In₆WO₁₂ (R3̄, #148), +2.4% biaxial strain in the (10-10) plane by hybrid DFT (HSE06) -> cell volume per atom 12.6 Å³/atom [experiment: unstrained In6WO12 (R-3): volume = 12.19 Å³/atom (diffraction)]
Mn4Co2GaSi (P-4m2), +2.4% biaxial strain in the (001) plane by PET-OMat-S (machine-learned potential) -> cell volume per atom 11.8 Å³/atom
Li₂PbGeS₃Se (Cc, #9) by DFT (r2SCAN) -> cell volume per atom 21.9 Å³/atom
inverse Heusler Ti2FeGa (F-43m), +1.2% uniaxial strain along [111] by TM -> cell volume per atom 13.7 Å³/atom
CS₂ (P4₂/mnm, #136) by CHGNet 0.3.0+D3(BJ) (machine-learned potential) (remark: doubtful: it relaxed to a cell whose proportions differ from the given one's by over 8%) -> cell volume per atom 30.2 Å³/atom
LiNCO (Cmcm, #63) by HSE06+D3 -> cell volume per atom 10.5 Å³/atom
Ga8Pb (I4/mmm) by DFT (r2SCAN) -> cell volume per atom 19.8 Å³/atom
Ni₇AuAl₄ (Pm, #6) by DFT (PBEsol) -> cell volume per atom 11.8 Å³/atom
Cd3SnSe3Te (Amm2) by DFT (r2SCAN) -> cell volume per atom 25.3 Å³/atom
MnFe (Cmmm, #65), -2.4% biaxial strain in the (010) plane by DFT (PBEsol) (remark: doubtful) -> cell volume per atom 10.1 Å³/atom
BaAlBO₃F₂ (P6₃/m, #176) by hybrid DFT (HSE06) -> cell volume per atom 12.2 Å³/atom [experiment: volume = 12.12 Å³/atom (diffraction)]
D019 WIr₃, -0.8% biaxial strain in the (11-20) plane by MACE-MPA-0 (machine-learned potential) -> cell volume per atom 14.5 Å³/atom [experiment: unstrained WIr3 (P63/mmc): volume = 14.35 Å³/atom (diffraction)]
SnGeSeTe (Pmmm, #47), at 2 GPa by DFT (r2SCAN) -> cell volume per atom 26.2 Å³/atom
Cu₂Ni₃Sn₂ (C2/m, #12), at 3 GPa by vdW-DF2 -> cell volume per atom 17.4 Å³/atom
NaHgPS₄ (I4̄, #82) by BEEF-vdW -> cell volume per atom 28.0 Å³/atom
La2Cu2AlGa5 (Amm2) by PET-OMat-S (machine-learned potential) -> cell volume per atom 19.5 Å³/atom
GeSnO₃ (Pm3̄m, #221) by MACE-MPA-0 (machine-learned potential) -> cell volume per atom 13.2 Å³/atom
ZrNb₄ (C2/m, #12) by r2SCAN+SOC -> cell volume per atom 18.9 Å³/atom
TiIrGe (Pnma, #62) by DFT (PBEsol) -> cell volume per atom 15.0 Å³/atom
Fe₃GaCd₂ (P4/mmm, #123) by SevenNet-l3i5 (machine-learned potential) -> cell volume per atom 14.6 Å³/atom
RbRuF₆ (R3̄m, #166) by PET-OMat-S (machine-learned potential) -> cell volume per atom 17.5 Å³/atom
Li₂PbGeSe₄ (I4̄2m, #121) by mBEEF (remark: doubtful: it relaxed to a cell whose proportions differ from the given one's by over 8%) -> cell volume per atom 24.3 Å³/atom
Sc3UCo6Ge2 (P3m1) by DFT (r2SCAN) -> cell volume per atom 13.9 Å³/atom
MgZrRuRh (P4/nmm) by DFT (r2SCAN) -> cell volume per atom 16.2 Å³/atom